In3Se (Imm2) was studied in r2SCAN meta-GGA, where its density of states within about 0.2 eV of the Fermi level equals 0.312 states/eV per atom and its mean Fermi velocity equals 9.212 10⁵ m/s.

Within PBEsol+SOC, V3Nb5 (P4/mmm) (on the lattice of V3Mo5) is found to have a density of states within about 0.2 eV of the Fermi level of 1.480 states/eV per atom.

PdTaF6 (Fm-3m) (at 6 GPa) was studied in optB88-vdW (remark: doubtful: the average over energy may be far from the value at the Fermi level itself, and can even change the other way), where its density of states within about 0.2 eV of the Fermi level equals 0.918 states/eV per atom.

Within r2SCAN meta-GGA, Co4RhAl5 (P4/mmm) (remark: doubtful) is found to have a density of states within about 0.2 eV of the Fermi level of 0.425 states/eV per atom.

Within WC, PbHgS2 (C2/m) is found to have a density of states within about 0.2 eV of the Fermi level of 0.057 states/eV per atom.

Within PBEsol+U, PrAgAl3 (I4mm) (+0.75% biaxial strain in the (100) plane) is found to have a density of states within about 0.2 eV of the Fermi level of 0.248 states/eV per atom, a spin polarisation near the Fermi level of -4.84 % and a largest spin moment on one atom of 1.929 μB.

Within v2-sregTM, Cr6IrRh (Pm-3) (+1% biaxial strain in the (001) plane) is found to have a density of states within about 0.2 eV of the Fermi level of 1.548 states/eV per atom.

Within BLYP, Mo3NP (Cmcm) (on the lattice of Cr3NP) is found to have a density of states within about 0.2 eV of the Fermi level of 0.534 states/eV per atom.

Within revTPSS, TaPt2 (Fd-3m) (on the lattice of TaCo2) is found to have a density of states within about 0.2 eV of the Fermi level of 0.650 states/eV per atom.

Hf5Hg4Al (P4/mmm) was studied in MS-B86bl, where its density of states within about 0.2 eV of the Fermi level equals 0.823 states/eV per atom.

CoPtNiSi3 (Pmm2) (-2.4% uniaxial strain along [100]) was studied in AM05, where its density of states within about 0.2 eV of the Fermi level equals 0.555 states/eV per atom.

Within SG4, orthorhombic RuB2 is found to have a density of states within about 0.2 eV of the Fermi level of 0.220 states/eV per atom.

Within DFT (PBEsol), VIr (Pm-3m) is found to have a density of states within about 0.2 eV of the Fermi level of 1.503 states/eV per atom, a mean Fermi velocity of 3.089 10⁵ m/s, a spin polarisation near the Fermi level of 36.83 % and a largest spin moment on one atom of 1.090 μB.

CuW3 (Immm) was studied in r2SCAN meta-GGA, where its density of states within about 0.2 eV of the Fermi level equals 0.638 states/eV per atom and its mean Fermi velocity equals 4.145 10⁵ m/s.

Sc4Sn3Ge (Pmm2) was studied in DFT (PBEsol), where its density of states within about 0.2 eV of the Fermi level equals 0.576 states/eV per atom.

Within HSE06 hybrid DFT, Co2AuCuSn4 (P-3m1) is found to have a density of states within about 0.2 eV of the Fermi level of 0.429 states/eV per atom.

Within DFT (PBEsol), TaRhCoPt (Pmmm) (+0.5% uniaxial strain along [001]) is found to have a density of states within about 0.2 eV of the Fermi level of 0.530 states/eV per atom, a mean Fermi velocity of 3.252 10⁵ m/s, a spin polarisation near the Fermi level of -21.24 %, a largest spin moment on one atom of 0.678 μB, a magnetocrystalline anisotropy (positive for an easy axis) of -0.036 meV/atom and a magnetocrystalline anisotropy per volume (positive for an easy axis) of -0.416 MJ/m³.

Within PBEsol+SOC, CdCuMg2O4 (Pmm2) is found to have a density of states within about 0.2 eV of the Fermi level of 0.207 states/eV per atom, a largest spin moment on one atom of 0.369 μB and a largest orbital moment on one atom, in size of 0.062 μB.

TiTaNb (P3m1) was studied in r2SCAN meta-GGA, where its density of states within about 0.2 eV of the Fermi level equals 1.390 states/eV per atom, its mean Fermi velocity equals 3.049 10⁵ m/s, its shear modulus (Hill average) equals 49.42 GPa, its Young's modulus (Hill average) equals 134.6 GPa, its elastic constant C11 equals 225.7 GPa and its elastic constant C12 equals 140.2 GPa.

In3Au2Sb5 (C2/m) was studied in DFT (PBEsol), where its density of states within about 0.2 eV of the Fermi level equals 0.490 states/eV per atom.

TiSnS2Se2 (Cm) was studied in r2SCAN+D3(BJ), where its density of states within about 0.2 eV of the Fermi level equals 0.196 states/eV per atom.

MnCr2SnSe6 (R3) was studied in DFT (PBEsol), where its density of states within about 0.2 eV of the Fermi level equals 0.346 states/eV per atom, its spin polarisation near the Fermi level equals 61.48 % and its largest spin moment on one atom equals 3.326 μB.

Fe5Al3 (Im-3m) was studied in DFT-LDA, where its density of states within about 0.2 eV of the Fermi level equals 0.927 states/eV per atom, its spin polarisation near the Fermi level equals -39.83 %, its largest spin moment on one atom equals 2.062 μB, its magnetocrystalline anisotropy (positive for an easy axis) equals 0.000 meV/atom, its magnetocrystalline anisotropy per volume (positive for an easy axis) equals 0.000 MJ/m³ and its orbital moment of the most magnetic element equals 0.030 μB.

Within DFT-LDA, CuAg6 (R-3m) (at 10 GPa) is found to have a density of states within about 0.2 eV of the Fermi level of 0.273 states/eV per atom.

Within DFT (PBEsol), Pt2In3 (P-3m1) (-1% uniaxial strain along [11-20]) is found to have a density of states within about 0.2 eV of the Fermi level of 0.244 states/eV per atom and a uniaxial stress, positive in tension of -0.933 GPa.

TaMnRh6 (P4/mmm) was studied in DFT (PBEsol), where its density of states within about 0.2 eV of the Fermi level equals 0.918 states/eV per atom, its spin polarisation near the Fermi level equals 31.34 % and its largest spin moment on one atom equals 3.144 μB.

CdGeAs2 (P-4m2) (on the lattice of ZnGeAs2) was studied in WC, where its density of states within about 0.2 eV of the Fermi level equals 0.116 states/eV per atom.

FeB (Pnma) was studied in vdW-DF-cx, where its density of states within about 0.2 eV of the Fermi level equals 0.793 states/eV per atom, its spin polarisation near the Fermi level equals -76.30 % and its largest spin moment on one atom equals 1.181 μB. Measurements on it find an ordered moment of 1.1 μB (for Fe, 4 K, magnetisation).

Within DFT-LDA, SnPt2SSe5 (P3m1) (+1% biaxial strain in the (0001) plane) is found to have a density of states within about 0.2 eV of the Fermi level of 0.143 states/eV per atom.

CoPdNi2Si4 (Pm) (-1.5% biaxial strain in the (001) plane) was studied in LAK, where its density of states within about 0.2 eV of the Fermi level equals 0.243 states/eV per atom.

Within SCAN, TiCo2NiSi5 (P3m1) (+1.6% uniaxial strain along [11-20]) is found to have a density of states within about 0.2 eV of the Fermi level of 0.354 states/eV per atom, an energy relative to the unstrained cell of 2.325 meV/atom and a uniaxial stress, positive in tension of 3.411 GPa.

FeHfF6 (R-3) was studied in vdW-DF-cx, where its density of states within about 0.2 eV of the Fermi level equals 0.928 states/eV per atom, its spin polarisation near the Fermi level equals -100 % and its largest spin moment on one atom equals 3.661 μB.